formula & symmetry & functional & remark & result & experimental value \\
\hline
Li2GdAu4 & I4/mmm & DFT (r2SCAN) & - & net magnetic moment μ 1.1 μ_B/atom & - \\
rhombohedral Pa$_{2}$Au intermetallic & R$\bar{3}$m & DFT-PBE & - & mass per unit volume 15.43 g cm⁻³; decomposition energy (negative if stable) 167 meV per atom; cohesive energy E$_{c}$ 5.74 eV atom⁻¹; D(E$_{F}$) 1.97 per eV per atom & - \\
Ni3Sn-type Pt$_{3}$U & - & DFT-PBE & - & volume 18 A^3/atom & volume 17.62 Å³/atom (diffraction) \\
trigonal potassium iron oxide (K$_{2}$Fe$_{4}$O$_{7}$) & P$\bar{3}$1m & r2SCAN+U, fully quasi-harmonic & - & mean linear CTE at 300 K (r2SCAN+U, full QHA) 9.7 ppm/°C & - \\
BaBiF6 & P1 & GW (G₀W₀@HSE06) & - & computed E$_{gap}$ 4.5 eV & - \\
BaTaSe3 & P63/mmc & DFT (r2SCAN) & - & net magnetic moment μ 0.0 μ_B/atom & - \\
Cs2PbMnCl6 & Fm-3m & r2SCAN+U & - & net magnetic moment μ 0.0 μ_B/atom & - \\
tetragonal potassium ruthenium tantalum oxide (K$_{2}$RuTaO$_{6}$) & P4/mmm & hybrid DFT (HSE06) & - & computed E$_{gap}$ 1.4 eV & - \\
Ba3Sr4O7 & Immm & DFT (r2SCAN) & - & ΔE$_{f}$ -2.8 eV atom⁻¹ & - \\
ZrSnSeS2 & Pnma & r2SCAN+rVV10 & the crystal is unstable & decomposition energy for release of solid S 1.17 eV per S atom & - \\
tetragonal VSrHO$_{2}$ & P4/mmm & DFT (r2SCAN) & - & maximum local magnetic moment 1.26 μB; volume magnetization μ$_{0M}$ 0.00 T; energy gain of the FM state over the most stable alternative spin configuration -151 meV per magnetic atom & ordered moment 1.56 μB (for V) \\
monoclinic thallium mercury fluoride (Tl$_{2}$HgF$_{8}$) & Cm & hybrid DFT (HSE06) & - & bandgap calculated with the HSE06 hybrid functional 3.18 eV & - \\
tetragonal zirconium niobium carbide (Zr$_{3}$Nb$_{11}$C$_{4}$) & P4mm & DFT (r2SCAN) & - & mass per unit volume 7.84 g cm⁻³; decomposition energy (negative if stable) 50 meV per atom; cohesive energy E$_{c}$ 6.96 eV atom⁻¹; D(E$_{F}$) 0.83 per eV per atom & - \\
hexagonal TiPt$_{2}$ intermetallic & P6$_{4}$22 & DFT-PBE & - & net magnetic moment μ 0.0 μ_B/atom & - \\
rhombohedral AgSbBr$_{6}$ & R$\bar{3}$ & HSEsol & - & volume 29 A^3/atom & - \\
trigonal bismuth oxide (Bi$_{2}$O$_{3}$) & P$\bar{3}$m1 & r2SCAN+rVV10 & - & mass per unit volume 10.22 g cm⁻³; cohesive energy E$_{c}$ 3.98 eV atom⁻¹ & Bi2O3 (P21/c): cohesive energy 1735.6 kJ/mol (298 K, enthalpy of atomisation at 298.15 K); Bi2O3 (α (bismite), P21/c): density 9.371 g/cm³ (298 K, X-ray density) \\
rhombohedral SnInCo$_{2}$Fe$_{2}$Ti$_{2}$ & R$\bar{3}$m & DFT (r2SCAN) & - & ΔE$_{f}$ -0.2 eV atom⁻¹ & - \\
cubic Li$_{2}$YbPb intermetallic & Fm$\bar{3}$m & r2SCAN+rVV10 & - & net magnetic moment μ 0.0 μ_B/atom & - \\
monoclinic Rb$_{3}$BAs$_{2}$ & C2/c & hybrid DFT (HSE06) & - & computed E$_{gap}$ 2.1 eV & - \\
U4Ir7Si6 & Im-3m & DFT (r2SCAN) & - & maximum local magnetic moment 2.01 μB; volume magnetization μ$_{0M}$ 0.00 T; spin polarization ratio at the Fermi energy (absolute value) 0.0 %; energy gain of the FM state over the most stable alternative spin configuration -22 meV per magnetic atom & - \\
tetragonal Ti$_{5}$MoCu$_{2}$ intermetallic & P4mm & r2SCAN+rVV10 & - & computed E$_{gap}$ 0.0 eV & - \\
Cs3Ca3H2Cl7 & P4/mmm & G₀W₀@r2SCAN, before the exciton & - & computed QP gap E$_{g}$ (G₀W₀, no e–h interaction) 7.21 eV & - \\
trigonal Sn$_{5}$As$_{2}$Te$_{8}$ & P$\bar{3}$m1 & r2SCAN+rVV10 & - & mass per unit volume 6.46 g cm⁻³; decomposition energy (negative if stable) 31 meV per atom; cohesive energy E$_{c}$ 3.06 eV atom⁻¹; D(E$_{F}$) 0.05 per eV per atom & - \\
monoclinic InC$_{2}$O$_{4}$Br$_{3}$ & C2/m & r2SCAN+rVV10 & - & ΔE$_{f}$ -1.1 eV atom⁻¹ & - \\
rhombohedral hafnium tantalum carbide (HfTaC$_{2}$) & R$\bar{3}$m & DFT (r2SCAN) & - & net magnetic moment μ 0.0 μ_B/atom & - \\
orthorhombic niobium rhenium boride (NbReB) & Pmma & DFT (r2SCAN) & - & ΔE$_{f}$ -0.6 eV atom⁻¹ & - \\
hexagonal gadolinium nickel silicide (GdNiSi) & P$\bar{6}$m2 & DFT (r2SCAN) & - & volume 19 A^3/atom & - \\
Sc2S3-type Lu$_{2}$Se$_{3}$ & - & r2SCAN+rVV10 & - & mass per unit volume 7.35 g cm⁻³; decomposition energy (negative if stable) -129 meV per atom; cohesive energy E$_{c}$ 5.55 eV atom⁻¹ & - \\
Mg6Ni2Sn & Immm & DFT (r2SCAN) & - & volume 19 A^3/atom & - \\
tetragonal VPt$_{8}$ intermetallic & I4/mmm & DFT-PBE & - & compression modulus 250 GPa & - \\
tetragonal cesium manganese bromide (Cs$_{2}$MnBr$_{5}$) & P4/mmm & r2SCAN+U & - & ΔE$_{f}$ -1.5 eV atom⁻¹ & - \\
rhombohedral strontium platinum oxide (Sr$_{2}$Pt$_{3}$O$_{8}$) & R$\bar{3}$m & DFT (r2SCAN) & - & volume 14 A^3/atom & - \\